Relaxed structures from a DFT study of Er on Sb's site in Sb2Te3 (R-3m)

They can include metastable forms and reference structures, such as a clean host or a free molecule. Learned potentials proposed many of the starting structures, and made any amorphous part.

A periodic cell (ErSb19Te30), relaxed in r2SCAN+rVV10:
50
Lattice="10.7161 -3.7122 0 -4.2864 2.4748 -10.3073 0 14.8487 0" pbc="T T T"
Te 0.019 2.463 -10.282
Te 4.26 2.467 -10.272
Te -2.162 6.195 -10.306
Te -0.005 9.898 -10.295
Er 2.144 1.226 -8.479
Sb 2.131 8.667 -8.353
Sb 6.409 1.212 -8.271
Sb 4.27 4.945 -8.315
Sb -0.002 4.961 -8.298
Sb -2.153 8.653 -8.341
Sb 6.435 8.657 -8.345
Sb -0.002 12.378 -8.319
Sb 4.292 12.365 -8.322
Sb -2.125 16.083 -8.33
Te 2.111 3.701 -6.693
Te 4.276 7.45 -6.658
Te 0.007 14.863 -6.686
Te 4.248 0.021 -6.648
Te -2.143 3.724 -6.576
Te 6.408 3.733 -6.614
Te -0.031 7.457 -6.63
Te -2.167 11.148 -6.637
Te 6.41 11.131 -6.649
Te 2.126 11.151 -6.632
Te 6.457 -1.237 -3.74
Te 0.023 2.473 -3.682
Te 8.59 2.465 -3.687
Te 6.448 6.156 -3.689
Te 0.015 9.889 -3.655
Te 4.292 9.893 -3.695
Te 8.609 9.891 -3.692
Te 2.161 13.585 -3.693
Te 4.319 2.481 -3.642
Te 2.17 6.201 -3.646
Sb 8.574 -2.47 -2.021
Sb 2.11 1.245 -1.978
Sb 6.435 1.249 -1.997
Sb 8.574 4.949 -1.967
Sb 0.026 4.997 -1.982
Sb 6.443 8.627 -2.029
Sb 0.002 12.383 -1.961
Sb 4.285 12.368 -2.027
Sb 4.279 4.953 -1.924
Sb 2.137 8.676 -1.948
Te 0.002 0.014 -0.01
Te 6.426 3.705 0.001
Te -0.005 7.423 -0.011
Te 8.562 7.423 -0.002
Te 2.155 11.164 -0.006
Te 6.447 11.154 -0.005

A periodic cell (ErSb37Te57), relaxed in r2SCAN+rVV10:
95
Lattice="-4.2864 9.8991 -10.3073 -15.0026 3.7122 0 -4.2864 12.3739 10.3073" pbc="T T T"
Te -4.291 9.897 -10.295
Sb -17.161 12.366 -8.328
Sb -12.872 12.359 -8.34
Sb -8.582 12.367 -8.332
Te -15.002 11.137 -6.65
Te -10.715 11.136 -6.65
Te -17.149 14.844 -6.65
Te -12.872 14.82 -6.659
Te -4.288 7.419 -6.646
Te -6.431 11.129 -6.646
Te -8.569 14.834 -6.63
Te -12.87 17.318 -3.681
Te -10.718 6.19 -3.631
Te -6.434 6.191 -3.636
Te -17.141 9.907 -3.634
Te -12.855 9.906 -3.616
Te -8.571 9.896 -3.635
Te -4.294 9.908 -3.64
Te -15.006 13.605 -3.616
Te -10.727 13.614 -3.635
Te -6.425 13.625 -3.637
Te -17.156 17.321 -3.613
Te -8.562 17.322 -3.623
Sb -4.28 4.92 -1.983
Sb -12.856 4.957 -1.958
Sb -6.418 8.67 -1.953
Sb -17.135 12.375 -1.964
Sb -8.602 12.405 -1.989
Sb -19.291 16.103 -1.956
Sb -14.975 16.105 -1.952
Sb -12.854 19.811 -1.963
Sb -8.568 4.956 -1.94
Sb -14.99 8.67 -1.933
Sb -10.702 8.667 -1.939
Sb -12.854 12.373 -1.915
Sb -10.708 16.107 -1.938
Sb -6.418 16.097 -1.931
Sb -17.141 19.809 -1.92
Sb -8.566 19.804 -1.949
Te -10.72 3.71 0.009
Te -6.429 3.713 0.013
Te -2.146 3.712 0.013
Te -12.86 7.424 0.011
Te -8.571 7.421 0.027
Te -4.295 7.456 0.039
Te -15.012 11.149 0.021
Te -10.708 11.134 0.019
Te -6.412 11.112 0.044
Te -12.848 14.843 0.028
Te -8.582 14.85 0.008
Te -19.289 18.556 0.03
Te -14.994 18.568 0.031
Te -10.727 18.559 0.011
Te -21.437 22.275 0.019
Te -17.148 22.269 0.015
Te -12.859 22.267 0.008
Te -17.173 14.836 0.051
Er -4.302 9.89 1.865
Sb -15.018 6.171 1.975
Sb -10.733 6.173 1.964
Sb -6.45 6.178 2.015
Sb -17.153 9.894 1.995
Sb -12.876 9.894 1.966
Sb -8.582 9.875 2.014
Sb -15.015 13.586 2.027
Sb -10.722 13.604 1.985
Sb -6.432 13.602 2.009
Sb -17.164 17.331 2.018
Sb -12.886 17.305 1.978
Sb -8.599 17.313 1.977
Sb -19.305 21.029 1.981
Sb -15.005 21.026 1.98
Sb -10.734 21.021 1.981
Te -15.005 8.65 3.647
Te -10.743 8.659 3.643
Te -17.153 12.37 3.639
Te -19.289 16.084 3.632
Te -6.432 8.648 3.681
Te -12.843 12.366 3.673
Te -8.578 12.368 3.684
Te -14.999 16.083 3.689
Te -10.721 16.084 3.668
Te -6.442 16.097 3.661
Te -17.137 19.819 3.671
Te -12.858 19.79 3.666
Te -14.986 11.126 6.705
Te -10.724 11.136 6.676
Te -6.43 11.148 6.678
Te -17.155 14.846 6.669
Te -12.866 14.851 6.676
Te -8.579 14.853 6.671
Te -19.294 18.588 6.687
Sb -15.001 13.618 8.357
Sb -10.723 13.612 8.365
Sb -6.412 13.619 8.368

A periodic cell (ErSb37Te57), relaxed in r2SCAN+rVV10:
95
Lattice="-4.2864 9.8991 -10.3073 -15.0026 3.7122 0 -4.2864 12.3739 10.3073" pbc="T T T"
Te -4.289 9.895 -10.299
Sb -17.153 12.372 -8.304
Sb -12.864 12.372 -8.315
Sb -8.581 12.374 -8.311
Te -4.295 7.424 -6.608
Te -15.007 11.143 -6.608
Te -10.723 11.138 -6.608
Te -6.437 11.133 -6.609
Te -17.156 14.846 -6.605
Te -12.872 14.837 -6.611
Te -8.576 14.844 -6.593
Te -10.712 6.189 -3.665
Te -6.434 6.193 -3.669
Te -17.141 9.91 -3.668
Te -12.853 9.904 -3.656
Te -8.569 9.894 -3.67
Te -4.286 9.901 -3.675
Te -15.004 13.604 -3.657
Te -10.72 13.611 -3.67
Te -6.418 13.613 -3.67
Te -17.152 17.317 -3.657
Te -12.873 17.314 -3.654
Te -8.575 17.318 -3.665
Sb -8.575 4.948 -1.956
Sb -4.288 4.913 -2.004
Sb -12.861 4.951 -1.978
Sb -14.999 8.663 -1.954
Sb -10.713 8.663 -1.957
Sb -6.429 8.665 -1.973
Sb -17.142 12.376 -1.973
Sb -8.605 12.397 -2.005
Sb -19.29 16.092 -1.971
Sb -14.964 16.109 -1.984
Sb -6.43 16.093 -1.955
Sb -12.867 19.808 -1.964
Sb -8.575 19.797 -1.974
Sb -12.863 12.366 -1.934
Sb -10.711 16.091 -1.939
Sb -17.15 19.8 -1.946
Te -10.72 3.71 0.012
Te -6.43 3.707 0.01
Te -2.147 3.71 0.013
Te -12.86 7.425 0.013
Te -8.574 7.421 0.023
Te -4.295 7.456 0.042
Te -15.009 11.147 0.022
Te -10.714 11.139 0.016
Te -6.408 11.118 0.045
Te -17.183 14.831 0.05
Te -12.854 14.847 0.024
Te -8.574 14.847 0.011
Te -19.29 18.559 0.024
Te -14.997 18.559 0.026
Te -10.723 18.558 0.014
Te -21.436 22.273 0.016
Te -17.148 22.271 0.012
Te -12.858 22.275 0.014
Er -4.294 9.896 1.885
Sb -15.011 6.178 1.994
Sb -10.726 6.182 1.991
Sb -6.442 6.189 2.023
Sb -17.145 9.904 2.02
Sb -12.864 9.897 1.99
Sb -8.572 9.879 2.029
Sb -15.011 13.596 2.033
Sb -10.716 13.609 1.999
Sb -6.422 13.605 2.025
Sb -17.16 17.327 2.022
Sb -12.875 17.313 1.996
Sb -8.59 17.319 1.993
Sb -19.298 21.035 2.001
Sb -15.003 21.032 1.996
Sb -10.726 21.031 1.998
Te -15.003 8.648 3.693
Te -10.737 8.659 3.698
Te -6.436 8.653 3.67
Te -17.15 12.373 3.671
Te -12.849 12.372 3.702
Te -8.578 12.367 3.717
Te -19.291 16.083 3.667
Te -15.009 16.087 3.721
Te -10.72 16.085 3.703
Te -6.443 16.095 3.695
Te -17.143 19.813 3.701
Te -12.863 19.798 3.699
Te -10.719 11.133 6.641
Te -6.432 11.131 6.636
Te -17.148 14.847 6.626
Te -12.858 14.848 6.64
Te -8.574 14.849 6.633
Te -14.987 11.123 6.656
Te -19.288 18.586 6.653
Sb -15.006 13.61 8.334
Sb -10.728 13.608 8.351
Sb -6.419 13.609 8.35

A periodic cell (ErSb19Te30), relaxed in HSE06:
50
Lattice="10.7161 -3.7122 0 -4.2864 2.4748 -10.3073 0 14.8487 0" pbc="T T T"
Te 0.016 2.465 -10.28
Te 4.268 2.469 -10.272
Te -0.004 9.892 -10.302
Er 2.147 1.226 -8.476
Sb -2.146 8.651 -8.355
Sb 2.135 8.663 -8.363
Sb 6.414 1.205 -8.278
Sb 4.272 4.945 -8.318
Sb 0.004 4.961 -8.305
Sb 6.437 8.658 -8.346
Sb -0.005 12.375 -8.322
Sb 4.299 12.363 -8.331
Sb -2.127 16.073 -8.338
Te 4.296 -0.007 -6.662
Te 2.119 3.746 -6.699
Te 6.412 3.727 -6.652
Te 4.278 7.448 -6.687
Te -0.031 7.459 -6.663
Te -2.165 11.138 -6.67
Te 6.408 11.12 -6.678
Te 2.129 11.152 -6.667
Te -0.03 14.838 -6.698
Te -2.135 3.72 -6.619
Te 6.455 -1.242 -3.698
Te 0.02 2.47 -3.656
Te 8.585 2.474 -3.657
Te 6.445 6.162 -3.658
Te 4.291 9.899 -3.661
Te 8.596 9.9 -3.655
Te 2.157 13.594 -3.66
Te 4.313 2.475 -3.625
Te 2.165 6.208 -3.618
Te 0.011 9.895 -3.63
Sb 8.572 -2.47 -2.001
Sb 2.099 1.257 -1.981
Sb 6.432 1.253 -1.995
Sb 0.033 5.008 -1.984
Sb 8.573 4.956 -1.958
Sb 6.44 8.617 -2.032
Sb 0.002 12.387 -1.951
Sb 4.281 12.372 -2.02
Sb 4.274 4.946 -1.907
Sb 2.129 8.682 -1.942
Te 0.003 0.013 -0.011
Te 2.13 3.723 -0.011
Te 6.428 3.707 -0.005
Te -0.002 7.426 -0.021
Te 8.565 7.421 -0.007
Te 2.149 11.161 -0.008
Te 6.444 11.154 0

A periodic cell (ErSb19Te30), relaxed in DD-RSH-CAM:
50
Lattice="10.7161 -3.7122 0 -4.2864 2.4748 -10.3073 0 14.8487 0" pbc="T T T"
Te 0.011 2.467 -10.285
Te 4.272 2.471 -10.275
Te -0.005 9.895 -10.298
Er 2.146 1.226 -8.465
Sb 2.134 8.664 -8.352
Sb 6.413 1.208 -8.268
Sb 4.272 4.947 -8.31
Sb 0.002 4.963 -8.295
Sb -2.148 8.652 -8.344
Sb 6.437 8.658 -8.339
Sb -0.005 12.375 -8.314
Sb 4.297 12.363 -8.321
Sb -2.129 16.077 -8.329
Te 2.116 3.738 -6.674
Te 4.277 7.449 -6.663
Te 6.407 11.123 -6.653
Te -0.025 14.844 -6.674
Te 4.287 -0.001 -6.634
Te -2.138 3.722 -6.587
Te 6.411 3.73 -6.624
Te -0.032 7.46 -6.637
Te -2.167 11.14 -6.643
Te 2.126 11.151 -6.64
Te 6.456 -1.242 -3.73
Te 0.021 2.473 -3.682
Te 8.589 2.471 -3.683
Te 6.446 6.156 -3.687
Te 0.013 9.894 -3.654
Te 4.293 9.897 -3.689
Te 8.601 9.896 -3.684
Te 2.159 13.591 -3.689
Te 4.315 2.478 -3.646
Te 2.17 6.209 -3.644
Sb 8.573 -2.47 -2.016
Sb 2.102 1.254 -1.988
Sb 6.434 1.251 -2.002
Sb 0.033 5.003 -1.991
Sb 8.573 4.953 -1.968
Sb 6.441 8.617 -2.041
Sb 2.132 8.681 -1.951
Sb 0.002 12.387 -1.961
Sb 4.281 12.371 -2.031
Sb 4.275 4.949 -1.919
Te 0.002 0.014 -0.01
Te 2.128 3.721 -0.005
Te 6.427 3.705 -0.003
Te -0.003 7.425 -0.017
Te 8.563 7.421 -0.005
Te 6.446 11.149 -0.007
Te 2.151 11.161 -0.007
